Simulation summary

Formula & Symmetry & System & Theory & Calculated band gap Eg [eV] & measured \\
\hline
Na2RbSbO4 & I-42m & biaxial ε∥ = +3%, (001) plane & HISS & 5.23 & - \\
AgLu3O6 & P-1 & - & HSE06 & 2.37 & - \\
Mg2NiAg & Fm-3m & on the lattice of Mg2PtAg & r2SCAN & 0.00 & - \\
B19 IrMo & Pmma & - & MVS & 0.00 & band gap 0 eV (a metal, no gap) \\
Y3CuSnSe7 & P63 & - & DD-RSH-CAM & 2.27 & - \\
LiCuH & P4/mmm & on the lattice of LiPdH & LDA & 0.00 & - \\
AlZr6Mg & P4/mmm & - & HSE06 & 0.00 & - \\
wurtzite zinc sulphide & - & - & HSE06 & 3.47 & band gap 3.91 eV (2H, 2 K, gap at Gamma) \\
TiWS2Se2 & P-6m2 & - & r²SCAN+D3(BJ) & 0.00 & - \\
Ni2AuZn & C2/m & - & HISS & 0.00 & - \\
ZnHOF & Pmn21 & - & GW (G0W0@r²SCAN) & 5.76 & ZnHOF (Pna21): optical gap 3.6 eV (298 K, direct transition assumed, UV-Vis Tauc plot) \\
Zn2Mg3Te5 & I-4m2 & under uniaxial strain of +2.25% in the [001] direction, other dimensions fixed & r²SCAN+D3(BJ) & 2.15 & - \\
LaNbO4 & I41/a & +3% uniaxial strain along [001], other dimensions held & SOGGA & 4.15 & unstrained LaNbO4 (monoclinic fergusonite, C2/c): band gap 4.35 eV (powder, UV-vis diffuse reflectance) \\
Ba4As & Pm-3m & - & PBEsol & 0.00 & - \\
barium metatantalate (BaTa2O6) & P4/mmm & using the SrTa2O6 cell parameters & HSE06 & 3.77 & unstrained BaTa2O6 (orthorhombic): band gap 4.1 eV \\
Ga4Te3Se & P3m1 & +2.25% shear deformation between [0001] and [11-20] & PBEsol+D3(BJ) & 0.41 & - \\
AgO2F6 & P-1 & at 1 GPa & BEEF-vdW & 0.54 & - \\
rhenium triboride (ReB3) & R-3m & - & HISS+SOC & 0.00 & - \\
AlPOTeSe2 & P1 & - & HSE06 & 2.28 & - \\
AlGa2BP4 & Amm2 & - & rev-vdW-DF2 & 0.94 & - \\
Be4CsP3 & P4/mmm & under an applied pressure of 16 GPa & PBEsol & 0.23 & - \\
BiFeLa3 & R3m & +2% biaxial strain parallel to (0001), zero out-of-plane strain & HSE06 & 0.00 & - \\
PbSi2CGe2 & Imm2 & using the SnSi2CGe2 cell parameters & HSE06 & 0.00 & - \\
GaAuZr & F-43m & - & HSEsol & 0.90 & - \\
InPtZr6 & Pm-3 & - & SCAN+rVV10 & 0.00 & - \\
AgCuHf & I4mm & using the HfAuAg cell parameters & HSE06 & 0.00 & - \\
AlSc3Mg2O8 & R-3m & - & HISS & 7.05 & - \\
Ga3InP3As & R3m & -1.5% biaxial strain parallel to (0001), zero out-of-plane strain & PBEsol & 0.40 & - \\
La2LiO3H & Immm & - & PBEsol+SOC & 1.81 & - \\
PtLaSi & I4_1md & -1.5% biaxial strain parallel to (001), zero out-of-plane strain & vdW-DF-cx & 0.00 & unstrained PtLaSi (tI12, I41md): band gap 0 eV (a metal, no gap) \\
AgNa2AsSe4 & I-4 & - & r2SCAN & 1.03 & - \\
Mg4LaAl3 & P4/mmm & - & HSE06 & 0.00 & - \\